{"formula": "Fe2PtNi9", "sg": "Cmmm", "case": "substitutional Al impurity at the Ni site (Al_{Ni}) (site 4 of 4), 5.56% Al doping", "xc": "PBEsol", "density of states within about 0.4 eV of the Fermi level [states/eV per atom]": 1.075, "spin polarisation near the Fermi level [%]": -44.56, "net spin moment of the cell [μB]": 20.73, "largest spin moment on one atom [μB]": 2.748}
{"formula": "SnSi2GeO8", "sg": "P-1", "xc": "mBJ", "mean electron effective mass [m_e]": 0.37}
{"formula": "Ga3Al2As4Sb", "sg": "R3m", "case": "(11-20) slab, 8.2 Å thick", "xc": "vdW-DF-cx", "remark": "doubtful: it includes the strain energy of another functional's geometry", "surface energy [J/m2]": 0.73}
{"formula": "Sc2AlN3", "sg": "Immm", "case": "(010) surface, 8.9 Å film", "xc": "LDA", "ionization energy [eV]": 4.23}
{"formula": "NiH", "sg": "Fm-3m", "xc": "PBE", "lattice constant a [Å]": 3.723, "density [g/cm³]": 7.687, "mean distance to the nearest neighbour [Å]": 1.861, "shortest distance between two atoms [Å]": 1.861, "measured": "a = 3.732 Å (powder, 100 K, X-ray diffraction)"}
{"formula": "wurtzite aluminum nitride", "case": "(11-20) slab, 4.7 Å thick", "xc": "PBE0@PBE", "calculated band gap [eV]": 3.94, "measured": "bulk AlN (P63mc): band gap 6.1 eV"}
{"formula": "RbSrAu10", "sg": "P6/mmm", "xc": "rev-vdW-DF2", "remark": "doubtful: it includes the strain energy of another functional's geometry", "formation energy [eV/atom]": -0.30}
{"formula": "gallium telluride (GaTe)", "case": "free-standing 2D crystal", "xc": "r2SCAN", "formation energy [eV/atom]": -0.43}